Calculated properties

Task: estimate the PBEsol result for tetragonal MoCSi (space group I4mm, tetragonal) (+2% equibiaxial strain in (001)).
Answer: density of states within about 0.2 eV of the Fermi level 0.418 states/eV per atom, mean Fermi velocity 4.325 10⁵ m/s and mean in-plane stress, positive in tension 7.341 GPa

Q: What does SevenNet-l3i5 (machine-learned potential) give for tetragonal Ca4PSbO (space group I4mm, tetragonal) (-0.8% equibiaxial strain in (001))?
A: The volume is 24.0 Å³ per atom.

Q: What does PBEsol give for KRbInAgCl6 (space group F-43m)?
A: The mean electron effective mass is 0.26 electron masses.

Task: estimate the PBE result for trigonal ZrTiTaN3 (space group P3m1, trigonal).
Answer: volume 10.8 Å³ per atom

Task: estimate the revTPSS result for monoclinic Pt4B3 (space group C2/c, monoclinic).
Answer: theoretical band gap 0.00 eV

When BaZrO3 (cubic perovskite, Pm-3m) at ambient pressure is measured, the highest zone-centre phonon is 516 cm⁻¹ (single crystal, infrared reflectivity with Kramers-Kronig analysis).
Task: estimate the PET-OMat-S (machine-learned potential) result for cubic BaZrO3 (space group Pm-3m) (at 3 GPa) (remark: without LO-TO splitting).
Answer: highest zone-center phonon frequency 490 cm⁻¹

Task: estimate the r2SCAN result for Sc3InGa2N6 (space group C2).
Answer: volume 11.0 Å³ per atom

Task: estimate the PBE+D3(BJ) result for rhombohedral In2Te2S (space group R3m, rhombohedral).
Answer: formation energy -0.33 eV per atom